{"compound": "Au2B", "space_group": "P63/mmc, hexagonal", "method": "DFT (LDA)", "density of states within about 0.2 eV of the Fermi energy [states/eV per atom]": 0.324}
{"compound": "Ag2BeHfSeTe3", "space_group": "P1, triclinic", "method": "DFT-HSE06", "average electron effective mass [m₀]": 0.60}
{"compound": "MgTaTi2", "space_group": "Cmmm, orthorhombic", "method": "DFT-PBEsol", "remark": "without LO-TO splitting", "highest phonon wavenumber at q = 0 (without LO–TO splitting) [1/cm]": 252}
{"compound": "Ni10SiGe", "space_group": "P-1", "method": "DFT-PBEsol", "ΔE_mix vs. C2/m Ni5Si and C2/m Ni5Ge [meV atom⁻¹]": 1.090, "Hill-averaged Poisson ratio": 0.344, "polycrystalline longitudinal elastic wave velocity v_l [km s⁻¹]": 6.112, "polycrystalline shear wave velocity [km s⁻¹]": 2.981, "Debye temperature derived from elastic moduli [K]": 454.6}
{"compound": "Cu3LaLuSc", "space_group": "I4/mmm, tetragonal", "method": "HISS", "density of states within about 0.4 eV of the Fermi energy [states/eV per atom]": 0.608}
{"compound": "Sn2TiV5", "space_group": "P-4m2, tetragonal", "method": "r2SCAN+SOC", "density of states within about 0.2 eV of the Fermi energy [states/eV per atom]": 1.427}
{"compound": "F6NO2Ru", "space_group": "Cmmm, orthorhombic", "method": "r2SCAN+D3(BJ)", "remark": "doubtful", "cell length b [Å]": 6.838, "shortest bond length from N to its first coordination sphere [Å]": 1.114, "maximum distance from N to its first-shell neighbors [Å]": 1.114}
{"compound": "Mg2Zn3O5", "space_group": "Cm", "method": "DFT-HSE06", "atomic volume [Å3/atom]": 11.9}
{"compound": "InTi2W", "space_group": "P4/mmm, tetragonal", "method": "DFT-PBEsol", "single-crystal elastic constant C13 [GPa]": 107.9, "single-crystal elastic constant C33 [GPa]": 183.5, "single-crystal elastic constant C44 [GPa]": 80.31, "Hill-averaged Poisson ratio": 0.292, "polycrystalline longitudinal elastic wave velocity v_l [km s⁻¹]": 4.998, "polycrystalline shear wave velocity [km s⁻¹]": 2.710}
{"compound": "CuPtRh2", "space_group": "Cmmm, orthorhombic", "method": "DFT-HSE06", "wavenumber of the lowest-lying optical phonon at the Brillouin zone centre (negative if imaginary) [1/cm]": 99.16}
{"compound": "AgBaHfNaSe4", "space_group": "I-4, tetragonal", "method": "r2SCAN+rVV10", "atomic volume [Å3/atom]": 28.6}
{"compound": "Al2Ga2InP5", "space_group": "I-4m2, tetragonal", "system": "cell parameters taken from InGa2Al2As5", "method": "DFT-r2SCAN", "calculated bandgap [eV]": 1.42}
{"compound": "AgH3N3C3O3Cl", "space_group": "R3m, rhombohedral", "method": "DFT-r2SCAN", "calculated bandgap [eV]": 4.46}
{"compound": "K2PdO3", "space_group": "C2/m", "method": "DFT-r2SCAN", "average electron effective mass [m₀]": 2.38}
{"compound": "CuGdO2", "space_group": "P63/mmc, hexagonal", "system": "-3% biaxial strain in (0001), no Poisson relaxation", "method": "PBEsol+SOC", "largest local magnetic moment (spin contribution) [Bohr magnetons]": 6.711, "maximum on-site orbital magnetic moment (absolute value) [Bohr magnetons]": 0.023}
{"compound": "BrF3PdRbTl", "space_group": "Pm, monoclinic", "method": "evGW0@r2SCAN", "calculated min. direct gap [eV]": 4.651}
{"compound": "BCo2", "space_group": "C2/m, monoclinic", "method": "r2SCAN+rVV10", "total magnetic moment per atom [μB/atom]": 0.85, "lab value": "BCo2 (I4/mcm): net moment = 0.54 μB/atom (at a low temperature, by magnetometry, on a single crystal)"}
{"compound": "CuRhScZr", "space_group": "F-43m, cubic", "system": "+1.5% biaxial strain parallel to (001)", "method": "vdW-DF3-opt2", "density of states within about 0.2 eV of the Fermi energy [states/eV per atom]": 0.765, "mean Fermi velocity ⟨v_F⟩ [10⁵ m/s]": 3.820, "elastic strain energy [meV atom⁻¹]": 2.963, "mean in-plane normal stress in the tension-positive convention [GPa]": 2.042}
{"compound": "AlBInSb3", "space_group": "Cm, monoclinic", "method": "HISS", "atomic volume [Å3/atom]": 26.8}
{"compound": "cubic O3SrTi", "space_group": "Pm-3m, cubic", "system": "[110]–[001] shear strain: +2.25%", "method": "DFT (LDA)", "elastic strain energy [meV atom⁻¹]": 2.223, "shearing stress [GPa]": 2.780}
{"compound": "BaSr2Lu4O9", "space_group": "R3", "method": "DFT-PBEsol", "average electron effective mass [m₀]": 0.39}
{"compound": "wurtzite ZnTe", "space_group": "P63mc", "system": "+5.4% shear strain between [1-100] and [11-20]", "method": "revTPSS", "calculated min. direct gap [eV]": 1.476, "lab value": "ZnTe (P63mc): band gap = 2.3 eV (nanostructure, micro-photoluminescence of single nanowires at room temperature)"}
{"compound": "Hg2Zn3Se4Te", "space_group": "R3m", "system": "+1% biaxial strain in the (0001) plane", "method": "SevenNet-l3i5+D3(BJ) (machine-learned potential)", "wavenumber of the lowest-lying optical phonon at the Brillouin zone centre (negative if imaginary) [1/cm]": 16.85}
{"compound": "Bi2In2Sn", "space_group": "C2/m, monoclinic", "system": "-1% biaxial strain parallel to (100)", "method": "DFT-HSE06", "calculated bandgap [eV]": 0.00}